Simulation summary

formula & space group & theory & V/N [Å^3/atom] & lab value \\
\hline
Sc2RhTe6 & #162 & rev-vdW-DF2 & 28.1 & - \\
CaRhAl & #62 & r2SCAN & 19.3 & - \\
Rh2SnAs & P21 & r2SCAN+rVV10 & 16.9 & - \\
Sr8ScV3O16 & P-1 & r2SCAN+U & 13.5 & - \\
LiCa3CuO6 & #167 & r2SCAN & 11.2 & - \\
Mg2Ni3Pt & #166 & r2SCAN & 13.8 & - \\
MgGeN2 & #122 & r2SCAN & 11.7 & - \\
NiSc7I12 & R-3 & r2SCAN+rVV10 & 32.0 & - \\
MnRh3GaSi & #156 & r2SCAN & 13.3 & - \\
AgGaP2S6 & #61 & r2SCAN+rVV10 & 22.6 & - \\
SnTe & #62 & r2SCAN+rVV10 & 32.2 & SnTe (Fm-3m): volume 31.11 Å³/atom (diffraction) \\
Zn16Ge15BiSb31Te & #1 & HSEsol & 28.3 & - \\
SrMg2As2 & #194 & r2SCAN & 25.2 & - \\
GeTeSe & #24 & r2SCAN+rVV10 & 31.0 & - \\
ordered Ga0.8Al0.2N & #82 & r2SCAN+rVV10 & 11.1 & - \\
Ca5LaGe3 & Imm2 & r2SCAN & 31.1 & - \\